Computed values

- MgCs3H5 in I4/mcm, Bi atom occupying a Mg lattice site, substituted fraction x = 1/4: HSE06 (remark: doubtful) calculated widest gap in the density of states around EF 1.437 eV
- NiPt3La2Si4 in C222, As atom occupying a Si lattice site (site 2 of 3), substituted fraction x = 1/12: r²SCAN+SOC electronic DOS in a window of about ±0.4 eV centered on the Fermi energy 0.503 states/eV per atom
- (10-10) NiMg surface in P63/mmc, film thickness 12.9 Å: r²SCAN+rVV10 (remark: doubtful: it includes the strain energy of another functional's geometry) surface energy per unit area 1.71 J/m2
- WO3 in Cc: N12 (remark: doubtful) average volume per atom 13.8 Å3/atom [measured: WO3 (P21/c): volume = 13.24 Å³/atom (diffraction)]